{"compound": "rhombohedral RbAgC2N2", "space_group": "R-3", "method": "PBE", "electron effective mass [m0]": 0.93}
{"compound": "monoclinic lanthanum yttrium lutetium oxide (La2Y3LuO9)", "space_group": "Cm", "system": "neutral vacancy on the yttrium sublattice (site 2 of 3), 30-atom cell", "method": "PBE", "mean outward displacement of first-shell atoms from the defect site [Å]": 0.266, "largest displacement of a host atom [Å]": 0.557}
{"compound": "rhombohedral bismuth iron oxide", "space_group": "R3c", "method": "PBEsol", "maximum local spin moment [μB]": 3.633, "measured": "ordered moment = 3.7 μB (perovskite, for Fe, neutron diffraction)"}
{"compound": "triclinic In6P5Sb", "space_group": "P1", "system": "tin-on-phosphorus substitution (site 4 of 5), 1 in 15", "method": "revPBE", "computed HOMO-LUMO energy gap ΔE_HL [eV]": 0.000}
{"compound": "monoclinic indium gallium antimonide (In3Ga5Sb8)", "space_group": "Pm", "system": "neutral vacancy on the gallium sublattice (site 3 of 5), 32-atom cell, from the pure elements", "method": "PBE", "remark": "doubtful", "energy of formation [eV]": 1.93}
{"compound": "cubic Zn4SO3", "space_group": "P-43m", "system": "nitrogen-on-oxygen substitution, 1 in 12", "method": "revPBE+D3", "remark": "doubtful: it includes the strain energy of another functional's geometry", "ΔE_sub [eV]": 4.09}
{"compound": "titanium monosilicide", "system": "(100) film, about 10 Å thick, with C for the outermost Si", "method": "PBE", "nearest-neighbor distance averaged over all atoms [Å]": 2.222, "height difference Δz between the highest and lowest atoms [Å]": 8.026, "first-neighbor distance from a substitutional site to the film's host atoms [Å]": 1.965}
{"compound": "hexagonal indium gallium aluminum oxide (In2GaAlO6)", "space_group": "P-6m2", "system": "neutral antisite gallium on the indium sublattice, 30-atom cell", "method": "PBE0", "computed largest energy gap near the Fermi level [eV]": 4.186, "computed HOMO-LUMO energy gap ΔE_HL [eV]": 4.186}
{"compound": "fluorite-type AuIn2", "system": "(110) facet, 11.6 Å film", "method": "LDA", "electron work function [eV]": 4.35}
{"compound": "monoclinic digallium trisulfide", "space_group": "Cc", "system": "(010) facet, 13.1 Å film", "method": "PBE+D3(BJ)", "electron affinity [eV]": 4.21}
{"compound": "cubic silver copper selenide (Ag2Cu3Se4)", "space_group": "P-43m", "system": "neutral antisite copper on the silver sublattice (site 2 of 2), 36-atom cell", "method": "PBEsol", "density of states within about 0.4 eV of the Fermi energy [states/eV per atom]": 0.636}
{"compound": "tetragonal trinickel silicide", "space_group": "P4/mmm", "system": "neutral vacancy on the nickel sublattice (site 1 of 2), under +2% of biaxial strain in the (001) plane, 32-atom cell, Si-rich", "method": "MACE-MPA-0 (machine-learned potential)", "energy of formation [eV]": 0.76}
{"compound": "trigonal PtPBr", "space_group": "P3m1", "system": "sheet, 3 layers", "method": "rSCAN", "remark": "doubtful", "electron affinity [eV]": 4.71}
{"compound": "CuAl2-type AgIn2", "system": "(101) facet, 6.7 Å film", "method": "WC", "remark": "doubtful", "density of states within about 0.2 eV of the Fermi energy [states/eV per atom]": 0.491}
{"compound": "WMo2", "space_group": "Fmmm", "system": "(100) surface, 4.7 Å film", "method": "PBEsol", "electron work function [eV]": 4.15}
{"compound": "tetragonal intermetallic NiCu2", "space_group": "I4/mmm", "system": "(001) facet, 21.1 Å film", "method": "PW91", "remark": "doubtful", "density of states within about 0.2 eV of the Fermi energy [states/eV per atom]": 0.708}
{"compound": "monoclinic GaAlO3", "space_group": "C2/m", "method": "HSE06@PBE", "computed largest energy gap near the Fermi level [eV]": 5.184, "computed HOMO-LUMO energy gap ΔE_HL [eV]": 5.184, "measured": "GaAlO3 (alloy, R-3c): band gap = 6.45 eV (film, XPS energy-loss onset)"}
{"compound": "monoclinic Mg5Se2Te3", "space_group": "C2/m", "system": "(100) facet, 18.3 Å film", "method": "PBEsol+D3", "computed E_g [eV]": 1.16}
{"compound": "monoclinic niobium iron selenide (Nb4FeSe8)", "space_group": "C2/m", "system": "sheet, 1 layer", "method": "LDA", "electron work function [eV]": 5.66}
{"compound": "trigonal NbSSe", "space_group": "P-3m1", "system": "sheet, 1 layer", "method": "LDA", "density of states within about 0.2 eV of the Fermi energy [states/eV per atom]": 0.923}
{"compound": "tetragonal NaLaHfSnO6", "space_group": "I-4", "method": "SevenNet-0 (machine-learned potential)", "heat of formation [eV/atom]": -2.72}
{"compound": "rhombohedral zinc silicon nitride", "space_group": "R3m", "method": "HSE06", "computed largest energy gap near the Fermi level [eV]": 1.982, "computed HOMO-LUMO energy gap ΔE_HL [eV]": 1.982}
{"compound": "tetragonal intermetallic Ti2WMoAl12", "space_group": "I4/mmm", "system": "neutral vacancy on the titanium sublattice, 32-atom cell, from the pure elements", "method": "revTPSS", "remark": "doubtful: it includes the strain energy of another functional's geometry", "energy of formation [eV]": 3.03}
{"compound": "cotunnite-type strontium dihydride", "system": "(001) facet, 14.4 Å film", "method": "RPBE", "electron affinity [eV]": 1.24}
{"compound": "orthorhombic Ta2NbCN2", "space_group": "Amm2", "system": "(010) facet, 9.2 Å film", "method": "r2SCAN", "density of states within about 0.2 eV of the Fermi energy [states/eV per atom]": 0.426}
{"compound": "cubic niobium-three-tin", "system": "neutral nitrogen in an interstitial position, 32-atom cell", "method": "PBE", "remark": "doubtful", "density of states within about 0.4 eV of the Fermi energy [states/eV per atom]": 0.905}
{"compound": "Ga4TeSe3", "space_group": "P3m1", "system": "neutral Se vacancy (site 3 of 3), 32-atom cell", "method": "HSE06@PBE", "computed largest energy gap near the Fermi level [eV]": 0.820, "computed HOMO-LUMO energy gap ΔE_HL [eV]": 0.820}
{"compound": "LaLuO3", "space_group": "P3m1", "method": "revPBE", "remark": "doubtful", "electron effective mass [m0]": 1.34}
{"compound": "hexagonal sodium thallium indium carbide (NaTlIn2C2)", "space_group": "P-6m2", "system": "zinc-on-thallium substitution, 1 in 4", "method": "WC", "remark": "doubtful: it includes the strain energy of another functional's geometry", "ΔE_sub [eV]": 1.16}
{"compound": "monoclinic Pt4TeSSe6", "space_group": "Pm", "method": "LDA", "heat of formation [eV/atom]": -0.33}
{"compound": "tetragonal potassium tin oxide (KSnO3)", "space_group": "P4mm", "system": "lead-on-tin substitution, 12.5% Pb", "method": "r2SCAN", "unit-cell edge length a [Å]": 3.792, "c [Å]": 5.817, "avg. dopant–NN distance (5 neighbors) [Å]": 2.122, "relative change in mean atomic volume [%]": 1.217}
{"compound": "wurtzite AlP", "space_group": "P63mc", "system": "(10-10) surface, 16.7 Å film", "method": "PBE", "remark": "doubtful: it includes the strain energy of another functional's geometry", "specific surface energy [J m-2]": 0.79}